First-principles data

orthorhombic NiGe by SevenNet-l3i5 (machine-learned potential) → average volume per atom 13.6 A^3/atom; vs measured: volume 13.40 Å³/atom (diffraction)
CsTlBrF2 [Imm2] by LDA → average volume per atom 25.0 A^3/atom
InGaPAs [P3m1], at 1 GPa by GFN1-xTB (tight binding) → average volume per atom 24.0 A^3/atom
Fe2Co3Pd3 [#115] by GGA-PBEsol → average volume per atom 12.4 A^3/atom
ferroelectric LiNbO3 by PET-MAD-S 1.6 (machine-learned potential) → average volume per atom 10.5 A^3/atom; vs measured: volume 10.63 Å³/atom (293 K, diffraction)
Fe4Co5Pt [#65], -0.5% axial strain in the [001] direction by PET-OMat-S (machine-learned potential) → average volume per atom 12.0 A^3/atom
Pd6GeSi2 [#174], under 6 GPa by SevenNet-0 (machine-learned potential) → average volume per atom 14.4 A^3/atom
TiWAl6 [#123], -0.8% equibiaxial strain in (001) by PW91 → average volume per atom 15.3 A^3/atom
HfTiSe4 [P21/m], P21/m order with 25% unlike pairs by SevenNet-0 (machine-learned potential) → average volume per atom 22.1 A^3/atom
Pt5Ni3 [#35], +2% equibiaxial strain in (100) by GGA-PBE → average volume per atom 14.4 A^3/atom
Ba2SrTeO6 [R-3] by r²SCAN → average volume per atom 15.9 A^3/atom
Ga3NSb2 [#156] by PET-OMAD-S (machine-learned potential) → average volume per atom 22.4 A^3/atom
ScYO3 [#161] by MACE-MPA-0 (machine-learned potential) → average volume per atom 13.2 A^3/atom
T′-La2CuO4 [I4/mmm], +3.6% uniaxial strain along [110] by PET-OMat-S (machine-learned potential) → average volume per atom 14.9 A^3/atom; vs measured: unstrained La2CuO4 (Cmce): volume 13.63 Å³/atom (diffraction)
HfZrGe2O8 [#82] by GGA-PBE → average volume per atom 10.7 A^3/atom
YSiGeTaO8 [I-4m2] by r²SCAN → average volume per atom 11.5 A^3/atom